Within r²SCAN, CrAgAl2 in P4/nmm is found to have an atomic volume of 14.8 Å³ per atom. cubic CuCr4VS8 (copper chromium vanadium sulfide) in F-43m, #216 was studied in r²SCAN, where its atomic volume equals 17.7 Å³ per atom. Within r²SCAN, rhombohedral CuMgMo2N3 (copper magnesium molybdenum nitride) in R-3m, #166 is found to have an atomic volume of 10.3 Å³ per atom. Within r2SCAN+rVV10, AlO(NO3) in Cmcm is found to have an atomic volume of 9.6 Å³ per atom. Y4Sc4Rh9B10 in P6/mmm (no spin) was studied in r²SCAN, where its atomic volume equals 13.5 Å³ per atom. Within r²SCAN, hexagonal Nb3Mn3ZnGeSi in P-6, #174 is found to have an atomic volume of 15.2 Å³ per atom. orthorhombic ZnGeN2 in Pmc2_1, #26 was studied in r²SCAN, where its atomic volume equals 11.3 Å³ per atom. As measured, ZnGeN2 (Pna21) has a volume of 11.40 Å³/atom (diffraction). Within r²SCAN, orthorhombic intermetallic HfRh6Zn5 in Cmmm, #65 is found to have an atomic volume of 13.9 Å³ per atom. Within r2SCAN+rVV10, rhombohedral BeAlAsTe in R3m, #160 is found to have an atomic volume of 22.6 Å³ per atom. Within r²SCAN, monoclinic Fe5B12N12S5 in C2/m, #12 is found to have an atomic volume of 12.7 Å³ per atom. Within r²SCAN, NiZrWN4 in Imma is found to have an atomic volume of 11.8 Å³ per atom. orthorhombic YInN2 (yttrium indium nitride) in Cmcm, #63 was studied in r²SCAN, where its atomic volume equals 14.7 Å³ per atom. Within r²SCAN, quartz-type GeO2 (no spin) is found to have an atomic volume of 13.6 Å³ per atom. When GeO2 (P3121) is measured, the volume is 13.54 Å³/atom (298 K, diffraction). orthorhombic Sn2SiO6 in P2_12_12, #18 was studied in r²SCAN, where its atomic volume equals 10.5 Å³ per atom. Within r²SCAN, monoclinic intermetallic Ca3Ag4Au3 in P2_1/m, #11 is found to have an atomic volume of 21.9 Å³ per atom. Within r2SCAN+rVV10, monoclinic BiTeS4 in C2/m, #12 is found to have an atomic volume of 25.7 Å³ per atom. monoclinic MgMn2Rh2P4 (magnesium manganese rhodium phosphide) in P2_1/c, #14 was studied in r2SCAN+rVV10, where its atomic volume equals 13.6 Å³ per atom. Within r²SCAN, triclinic Mg2GaWN4 (magnesium gallium tungsten nitride) in P-1, #2 (no spin) is found to have an atomic volume of 10.0 Å³ per atom. Within r²SCAN, triclinic Nb6C (niobium carbide) in P-1, #2 (no spin) is found to have an atomic volume of 16.5 Å³ per atom. Within r²SCAN, HfWO4 in P21/c is found to have an atomic volume of 11.7 Å³ per atom. orthorhombic ScNbF7 (scandium niobium fluoride) in Cmmm, #65 was studied in r2SCAN+rVV10, where its atomic volume equals 15.6 Å³ per atom. Within HSE, tetragonal PbOs2O6 (lead osmium oxide) in P4/mmm, #123 is found to have an atomic volume of 12.8 Å³ per atom. Within r2SCAN+rVV10, triclinic BiNbSbSe6 in P-1, #2 is found to have an atomic volume of 26.4 Å³ per atom. Within r2SCAN+rVV10, tetragonal Mn6CN2 in I4_1/amd, #141 is found to have an atomic volume of 10.9 Å³ per atom.